Computed values

DD-r2SCANH with spin-orbit coupling predicts that Cs3NaW2O8 (P-4) has a computed bandgap energy of 8.32 eV. DFT (r2SCAN) predicts that GeN₁₂Si₁₀ (I-43m) has a volume per atom of 11.6 Å^3/atom. hybrid DFT (HSE06) gives ordered Mg₀.₇₅Zn₀.₂₅O (I4/mmm) a computed smallest valence-to-conduction band separation at the same k-point of 5.47 eV. r2SCAN predicts that SnSe with Li impurities at 10^17.5 cm⁻³, grown at 450 °C under conditions corresponding to 1 on a scale from anion-poor (0) to anion-rich (1) (remark: in holes, at the solubility limit) has a base-10 logarithm of the doping limit per cm³ of 20.06. HSE06 momentum matrix elements and transition energies gives the Ba point defect in the Al₄Ga₂₆In₆N₃₆ host a rate coefficient for radiative electron capture of 0.0611 10⁻¹³ cm³/s. r2SCAN+rVV10 predicts that PbPdO2 (Imma) has a net magnetic moment μ of 0.00 μB per atom. DFT (LDA) predicts that Na₅C₂H₃Cl₅ (P2/m) has an enthalpy of formation of -1.37 eV/atom. DFT (r2SCAN) predicts that ThAgAu2 (P63/mmc) has a volumetric mass density of 13.69 g cm⁻³, an energy above the convex hull of competing phases of 22 meV/atom, an atomization energy per atom of 4.47 eV/atom and a density of states at the Fermi energy of 0.70 per eV per atom. r2SCAN+rVV10 predicts that Rb2Ta3S6 (P-62m) (no spin) has a volumetric mass density of 6.22 g cm⁻³, an atomization energy per atom of 5.51 eV/atom and a density of states at the Fermi energy of 0.27 per eV per atom. r2SCAN+rVV10 predicts that the (11-1) surface of ThN2H2 (P21/c) has an ionisation energy of 4.47 eV. r2SCAN+rVV10 predicts that TiGeSi2O8 (P-4m2) has a CBM effective mass of 3.31 m_0. PET-MAD (on structures that it relaxed, not DFT) gives a (11-21)-oriented surface of ReSiZr (P-62m) a dissociative adsorption barrier of gas-phase N₂ (MLIP, on MLIP-relaxed structures) of 0.00 eV and a MLIP activation barrier Ea for dissociation of adsorbed N₂ at MLIP-optimized geometries of 0.84 eV. DFT (r2SCAN) predicts that C₄Ti₃W (Pm-3m) has a volumetric mass density of 7.71 g cm⁻³, an energy above the convex hull of competing phases of 19 meV/atom, an atomization energy per atom of 7.34 eV/atom and a density of states at the Fermi energy of 0.30 per eV per atom. DD-r2SCANH with spin-orbit coupling gives BeMoO₄ (P3₁21) a computed bandgap energy of 7.38 eV. DFT (r2SCAN) predicts that Al₂BeO₄ (Fd-3m) has a shear modulus of 167 GPa and a Young's modulus (Y) of 402 GPa. In experiments on Al2BeO4 (Pnma), the shear modulus is 160 GPa (single crystal, aggregate average of measured single-crystal elastic constants) and the Young's modulus is 446 GPa. DFT (r2SCAN) predicts that a (211)-oriented surface of PtY (Pm-3m) has a workfunction of 3.08 eV.